Simulation summary

Within WC, Pt2Cu5Ni (I4/mmm) is found to have an average DOS within approximately ±0.4 eV of the Fermi level of 0.884 states/eV per atom. iron tetranitride (P-1) was studied in LAK (remark: doubtful: the average over energy may be far from the value at the Fermi level itself, and can even change the other way), where its average DOS within approximately ±0.4 eV of the Fermi level equals 0.165 states/eV per atom. Mg2RuInGa2 (C2/m) was studied in DFT-HSE06, where its average DOS within approximately ±0.4 eV of the Fermi level equals 0.329 states/eV per atom, its Voigt–Reuss–Hill shear modulus equals 52.20 GPa, its Hill-averaged Young's modulus equals 131.3 GPa, its largest normal-mode wavenumber at the simulation cell's Brillouin-zone center equals 293.8 cm⁻¹, its ν_VRH equals 0.258 and its polycrystalline longitudinal sound velocity equals 5.080 km s⁻¹. InScLa2N (P4/mmm) was studied in DFT-HSE06, where its average DOS within approximately ±0.4 eV of the Fermi level equals 0.621 states/eV per atom and its largest normal-mode wavenumber at the simulation cell's Brillouin-zone center equals 418.8 cm⁻¹. In the lab, V2MgO4 (Fd-3m) shows an ordered moment of 0.47 μB (for V, the component along c, at a low temperature, by neutron diffraction, on a single crystal). magnesiocoulsonite (V2MgO4) (uniaxial strain ∥ [001]: +0.8%) was studied in PBEsol+SOC (remark: not the ground state), where its average DOS within approximately ±0.4 eV of the Fermi level equals 0.648 states/eV per atom, its maximum site-projected spin moment equals 1.744 Bohr magnetons and its maximum magnitude of the site-projected orbital moment equals 0.039 Bohr magnetons. Within r2SCAN+SOC, WH (P63/mmc) is found to have an average DOS within approximately ±0.4 eV of the Fermi level of 0.330 states/eV per atom. Within rVV10, Ti3TeSe (Cmcm) is found to have an average DOS within approximately ±0.4 eV of the Fermi level of 0.819 states/eV per atom, a Voigt–Reuss–Hill shear modulus of 25.60 GPa, a Hill-averaged Young's modulus of 65.58 GPa, a largest normal-mode wavenumber at the simulation cell's Brillouin-zone center of 296.0 cm⁻¹, a ΔH_mix relative to Ti3Te2 (I4/mmm) and Ti3Se2 (I4/mmm) of 4.727 meV atom⁻¹ and a ν_VRH of 0.281. Sn3InLu2O6 (C2/m) (biaxially strained by -1% in the (010) plane) was studied in HSEsol+SOC, where its average DOS within approximately ±0.4 eV of the Fermi level equals 0.111 states/eV per atom, its strain-induced change in total energy equals 2.383 meV atom⁻¹ and its average of the two in-plane principal stresses (tension taken as positive) equals -2.448 GPa. Within HISS+SOC, AlNb2TaB8 (P6/mmm) is found to have an average DOS within approximately ±0.4 eV of the Fermi level of 0.205 states/eV per atom. Within DFT-PBEsol, SbGaAlAs3 (C2221) is found to have an average DOS within approximately ±0.4 eV of the Fermi level of 0.303 states/eV per atom. Co4Ir2Ni3 (C2/m) was studied in DFT-HSE06 (remark: doubtful: the cell isn't fully relaxed), where its average DOS within approximately ±0.4 eV of the Fermi level equals 0.368 states/eV per atom, its spin polarisation near the Fermi level equals -38.07 % and its maximum site-projected spin moment equals 2.299 Bohr magnetons. Within rVV10, Sn2CuNi (P-3m1) is found to have an average DOS within approximately ±0.4 eV of the Fermi level of 0.436 states/eV per atom. Within DFT-PBEsol, InAl5P3Bi3 (P3m1) (constrained to the InAl5P3Sb3 lattice) is found to have an average DOS within approximately ±0.4 eV of the Fermi level of 0.170 states/eV per atom. Nb2Ta4C5N (Cm) was studied in DFT-PBEsol, where its average DOS within approximately ±0.4 eV of the Fermi level equals 0.676 states/eV per atom, its Voigt–Reuss–Hill shear modulus equals 155.5 GPa, its Hill-averaged Young's modulus equals 399.4 GPa, its largest normal-mode wavenumber at the simulation cell's Brillouin-zone center equals 587.9 cm⁻¹, its ΔH_mix relative to Ta2NbN3 (Amm2) and Ta2NbC3 (Amm2) equals -8.192 meV atom⁻¹ and its ν_VRH equals 0.284. Ag2Y3Ce (P4/mmm) was studied in PBEsol+SOC (remark: doubtful: the average over energy may be far from the value at the Fermi level itself, and can even change the other way), where its average DOS within approximately ±0.4 eV of the Fermi level equals 1.748 states/eV per atom. Within SG4, Nb6Mo3W (Amm2) is found to have an average DOS within approximately ±0.4 eV of the Fermi level of 0.848 states/eV per atom and a ΔH_mix relative to Nb3Mo2 (I4/mmm) and Nb3W2 (I4/mmm) of 0.453 meV atom⁻¹. PtPd2RuGe2 (P-4m2) was studied in vdW-DF3-opt1, where its average DOS within approximately ±0.4 eV of the Fermi level equals 0.761 states/eV per atom. Within DFT-r2SCAN, CdZnZrY (I4/mmm) is found to have an average DOS within approximately ±0.4 eV of the Fermi level of 0.775 states/eV per atom, a largest normal-mode wavenumber at the simulation cell's Brillouin-zone center of 189.9 cm⁻¹ and a ΔH_mix relative to YZrZn2 (P4/mmm) and YZrCd2 (P4/mmm) of 29.24 meV atom⁻¹. Within r2SCAN+D3(BJ), W2Zr2S7Se (P3m1) is found to have an average DOS within approximately ±0.4 eV of the Fermi level of 0.257 states/eV per atom. Within r2SCAN+D3(BJ), W2Ti2S7Se (P3m1) (+3% biaxial strain in the (0001) plane, other dimensions held) is found to have an average DOS within approximately ±0.4 eV of the Fermi level of 0.303 states/eV per atom, a strain-induced change in total energy of 26.11 meV atom⁻¹ and an average of the two in-plane principal stresses (tension taken as positive) of 6.964 GPa. Within DFT-r2SCAN, W4Si3Ge5 (Imm2) (at p = 10 GPa) is found to have an average DOS within approximately ±0.4 eV of the Fermi level of 0.154 states/eV per atom. Within r2SCAN-L, W2Ru3PtNi2 (Fmmm) is found to have an average DOS within approximately ±0.4 eV of the Fermi level of 0.792 states/eV per atom. GaCoMnW (I4/mmm) was studied in DFT-HSE06, where its average DOS within approximately ±0.4 eV of the Fermi level equals 0.518 states/eV per atom, its Voigt–Reuss–Hill shear modulus equals 92.40 GPa, its Hill-averaged Young's modulus equals 246.1 GPa, its largest normal-mode wavenumber at the simulation cell's Brillouin-zone center equals 302.2 cm⁻¹, its ν_VRH equals 0.331 and its polycrystalline longitudinal sound velocity equals 5.451 km s⁻¹. Within DFT-HSE06, SrAg3Ga2 (P6/mmm) is found to have an average DOS within approximately ±0.4 eV of the Fermi level of 0.369 states/eV per atom. Al4Zn2La2SiGe (Amm2) was studied in DFT-r2SCAN, where its average DOS within approximately ±0.4 eV of the Fermi level equals 0.431 states/eV per atom, its largest normal-mode wavenumber at the simulation cell's Brillouin-zone center equals 321.0 cm⁻¹ and its ΔH_mix relative to LaZnAl2Si (I4mm) and LaZnAl2Ge (I4mm) equals -0.367 meV atom⁻¹. Within DFT-PBEsol, α-scandium is found to have an average DOS within approximately ±0.4 eV of the Fermi level of 1.699 states/eV per atom, an intraband plasma frequency ω_p (isotropic average) of 3.937 eV, an unscreened plasma energy in the basal plane of 3.209 eV, a Drude plasma energy ħω_p along the c axis of 5.090 eV, a product of resistivity and electron mean free path, averaged over directions of 8.709 10⁻¹⁶ Ω m² and an in-plane ρλ product of 13.64 10⁻¹⁶ Ω m². TiV2Co6Sn3 (Immm) (at 8 GPa) was studied in r2SCAN+rVV10, where its average DOS within approximately ±0.4 eV of the Fermi level equals 0.408 states/eV per atom, its spin polarisation near the Fermi level equals 97.44 % and its maximum site-projected spin moment equals 1.196 Bohr magnetons. ScLuN2 (C2/m) was studied in DFT-PBEsol, where its average DOS within approximately ±0.4 eV of the Fermi level equals 0.055 states/eV per atom, its Voigt–Reuss–Hill shear modulus equals 157.2 GPa, its Hill-averaged Young's modulus equals 372.1 GPa, its ν_VRH equals 0.183, its polycrystalline longitudinal sound velocity equals 6.899 km s⁻¹ and its shear sound speed (polycrystalline) equals 4.296 km s⁻¹. Within PBEsol+SOC, magnetite (ferrosoferric oxide) is found to have an average DOS within approximately ±0.4 eV of the Fermi level of 1.092 states/eV per atom and a maximum magnitude of the site-projected orbital moment of 0.057 Bohr magnetons. Within DFT-PBEsol, hcp aluminium (P63/mmc) is found to have an average DOS within approximately ±0.4 eV of the Fermi level of 0.426 states/eV per atom. CaBaSb (P4/nmm) was studied in DFT-r2SCAN (remark: doubtful: the average over energy may be far from the value at the Fermi level itself, and can even change the other way), where its average DOS within approximately ±0.4 eV of the Fermi level equals 1.121 states/eV per atom. Within DFT-HSE06, TaZrC2 (P-6) is found to have an average DOS within approximately ±0.4 eV of the Fermi level of 0.327 states/eV per atom.